Q: What does r2SCAN give for CaAuAl (Pnma)?
A: The width of the spectral range with hyperbolic behavior is 0.00 eV, the CIELAB chroma is 5, the CIE 1976 lightness (L*) is 77, the a* is 3, the color coordinate b* is -4 and the lowest of the three principal plasma energies is 3.46 eV.

Task: estimate the isotropic Eliashberg theory in r²SCAN result for NaInPb6 (P-6m2).
Answer: r2SCAN superconducting transition temperature from isotropic Eliashberg theory 5.8 K

Q: What does r²SCAN+rVV10 give for ζ-V2O5?
A: The mass density is 3.54 g/cc, the energy relative to competing phases is 32 meV per atom and the cohesive energy E_c is 5.92 eV atom⁻¹.
In experiments on V2O5 (Pmmn), the density is 3.34 g/cm³. In experiments on V2O5 (orthorhombic, Pmmn), the cohesive energy is 3802 kJ/mol (atomization energy at 0 K).

Task: estimate the r2SCAN result for MgAl2Ge3 (P2/m).
Answer: atomic volume 18 Å³ per atom

Task: estimate the r2SCAN result for Ca2BeSi2O7 (P-421m).
Answer: magnetization M 0.0 μB per atom

Task: estimate the r²SCAN+rVV10 result for PbLuCuS3 (Cmcm).
Answer: wavenumber of the lowest optical phonon at the Γ point 18 cm-1 and maximum zone-center phonon frequency with LO-TO splitting 310 cm-1

Task: estimate the r2SCAN result for KLi3(NO3)4 (R32).
Answer: mass density 2.31 g/cc, energy relative to competing phases 29 meV per atom and cohesive energy E_c 3.95 eV atom⁻¹

Task: estimate the r2SCAN result for BaTh4P5 (R-3m).
Answer: magnetization M 0.0 μB per atom

Task: estimate the r2SCAN result for CoIrB2 (Pmc21).
Answer: width of the spectral range with hyperbolic behavior 0.00 eV, CIELAB chroma 2, CIE 1976 lightness (L*) 79, a* 1, color coordinate b* 1 and lowest of the three principal plasma energies 1.51 eV

Q: What does r²SCAN+rVV10 give for K2Na6Ni3Ga4 (P-3m1)?
A: The width of the spectral range with hyperbolic behavior is 0.00 eV, the CIELAB chroma is 13, the CIE 1976 lightness (L*) is 85, the a* is 0.00, the color coordinate b* is 13 and the lowest of the three principal plasma energies is 1.34 eV.

Q: What does r2SCAN give for 3R-CuRhO2?
A: The pressure derivative of the highest zone-centre vibrational frequency is 4.69 cm⁻¹ per GPa, the mode Grüneisen parameter of the highest-frequency zone-center phonon is 1.17, the pressure derivative of the highest Raman-active phonon frequency is 4.90 cm⁻¹ per GPa, the minimum Grüneisen parameter of zone-center modes above 50 cm⁻¹ is -0.22, the bulk modulus B under hydrostatic conditions is 173 GPa and the highest Γ-point phonon frequency without LO–TO splitting is 695 cm-1.

Q: What does r²SCAN+rVV10 give for La2Hg2I (P63/mmc)?
A: The computed band-gap energy is 0.0 eV.

Task: estimate the PBEsol result for B2 ScIr (Pm-3m).
Answer: smallest principal value of the phonon-limited resistivity tensor at room temperature with spin-orbit coupling (SOC) 4.74 uOhm cm, electrical resistivity anisotropy ratio (max/min) including spin-orbit coupling 1, phonon contribution to the resistivity at 77 K (Ziman formula, spin-orbit effects included) 0.78 uOhm cm, temperature coefficient of the phonon-limited resistivity at room temperature with spin-orbit coupling 0.37 % per K, Drude relaxation time at room temperature with spin-orbit coupling 116.1 fs and Drude plasma frequency ω_p from PBEsol with SOC 2.98 eV

Q: What does PBEsol give for HgSn7 (P6/mmm)?
A: The Allen–Dynes logarithmic average frequency is 7.1 meV, the clean-limit London penetration depth is 32 nm, the coherence length ξ of the defect-free superconductor is 246 nm, the superconducting gap anisotropy on the Fermi surface is 52 % and the λ⟨ω²⟩ is 73 meV².

Task: estimate the r2SCAN result for Ti3Pt5 (Ibam).
Answer: width of the spectral range with hyperbolic behavior 0.00 eV, CIELAB chroma 2, CIE 1976 lightness (L*) 78, a* 0.00, color coordinate b* -2 and lowest of the three principal plasma energies 2.28 eV

Task: estimate the r2SCAN result for LiPt3Cd2H (P4/mmm).
Answer: magnetization M 0.0 μB per atom

Task: estimate the PBEsol result for L12 MgAg3.
Answer: intrinsic resistivity at 300 K 3 uOhm cm

Q: What does r²SCAN+rVV10 give for CsCuZrCl6 (R3m)?
A: The formation enthalpy is -1.9 eV atom⁻¹.

Q: What does r²SCANh give for Zn2Mo3O8 (P63mc)?
A: The atomic volume is 11 Å³ per atom.
As measured, it has a volume of 10.94 Å³/atom (diffraction).

Q: What does r2SCAN give for NaBO2 (R-3c)?
A: The optical dielectric constant is 2.37, the lowest optical phonon frequency is 60 cm-1, the maximum zone-center phonon frequency with LO-TO splitting is 1582 cm-1 and the dielectric factor 1/ε∞ − 1/ε0 in the Fröhlich coupling is 0.274.

Q: What does PBEsol give for CeHf3N4 (R-3m)?
A: The ratio of the resistivity along the least conductive direction to that along the most conductive is 1.08, the phonon-limited resistivity along the most conductive direction at room temperature is 12.54 uOhm cm, the ρ(300 K) for 8 nm × 8 nm wire is 26.0 uOhm cm, the τ_Drude(300 K) is 14.8 fs, the PBEsol plasma energy is 5.01 eV and the electron-phonon resistivity at 77 K in the Ziman approximation is 1.42 uOhm cm.

Q: What does r²SCAN+rVV10 give for K2MgP (P4/nmm)?
A: The mass density is 1.58 g/cc and the cohesive energy E_c is 2.35 eV atom⁻¹.

Task: estimate the r2SCAN result for MgGa2Te4 (I-42m) (remark: without LO-TO splitting).
Answer: highest Γ-point phonon frequency 256 cm-1

Task: estimate the r2SCAN result for Ag2AlBSe4 (I-4).
Answer: optical dielectric constant 7.06